Simulation summary

1. rhombohedral yttrium nitride (Y3N) in R-3c: OFR2 electronic density of states near the Fermi level (within about 0.2 eV) 1.173 states/eV per atom
2. rhombohedral sodium lanthanum tin oxide (NaLaSn2O6) in R3: HSE12s (remark: doubtful) average electron effective mass 0.39 m_e
3. tetragonal intermetallic YVIr2Al in I-4m2: r2SCAN lowest zone-center optical phonon frequency (negative if imaginary) 109.7 1/cm
4. monoclinic potassium calcium cadmium telluride (K2CaCd2Te4) in C2/m: PBEsol (remark: doubtful) orientationally averaged electronic relative permittivity εr,∞ 6.361, directionally averaged long-wavelength refractive index 2.522
5. tetragonal SrC2 in I4/mmm, -3% biaxial strain in the (001) plane: HSE06 average volume per atom 18.1 Å3/atom; vs experiment: unstrained SrC2 (I4/mmm): volume 19.09 Å³/atom (diffraction)
6. SnSSe in I41md, +1.5% uniaxial strain along [110]: PBEsol total energy per atom referenced to zero strain 0.762 meV/atom, longitudinal stress in uniaxial tension (+) or compression (−) 0.666 GPa
7. tetragonal intermetallic Ir2Co4AlGa5 in I4/mmm: optB86b-vdW theoretical band gap Eg 0.00 eV
8. rock-salt TiC in Fm-3m, -1% uniaxial strain along [111]: PBEsol (remark: without LO-TO splitting) highest phonon wavenumber at q = 0 (without LO–TO splitting) 551 1/cm
9. TaWMo4 in Cmmm, -3% biaxial strain in the (010) plane, other dimensions held: EAM (force field) (remark: without LO-TO splitting) highest phonon wavenumber at q = 0 (without LO–TO splitting) 293 1/cm
10. trigonal indium gallium nitride (In3GaN4) in P3m1: PBEsol average volume per atom 14.5 Å3/atom
11. triclinic MgIn2SeSTe2 in P1: LDA (remark: doubtful) orientationally averaged effective hole mass (harmonic average) 0.261 m_e
12. BaMoBiO6 in P312: HSE06 formation energy per atom -1.80 eV/atom
13. TiAl3-type Pd3In in I4/mmm, at 7.5 GPa: vdW-DF2 (remark: without LO-TO splitting) highest phonon wavenumber at q = 0 (without LO–TO splitting) 190 1/cm
14. AlB2PAs2 in Imm2, +3.6% uniaxial strain along [010], other dimensions held: PET-OMat-S (machine-learned potential) (remark: without LO-TO splitting) highest phonon wavenumber at q = 0 (without LO–TO splitting) 629 1/cm
15. tetragonal intermetallic ScHfZnCd in P4mm: PBEsol elastic stiffness c13 93.10 GPa, elastic stiffness c33 101.6 GPa, elastic stiffness c44 76.51 GPa, Drude ħω_p (rms average over x, y and z) 3.087 eV, intraband plasma energy for polarisation parallel to the basal plane 2.981 eV, bare c-axis plasma frequency ωp,c 3.290 eV
16. tetragonal CaMg5N2Bi2 in I4/mmm: HSE06 (remark: doubtful: it includes the strain energy of another functional's geometry) ΔE_mix vs. Pm-3m Ca3NBi and Pm-3m Mg3NBi 12.89 meV/atom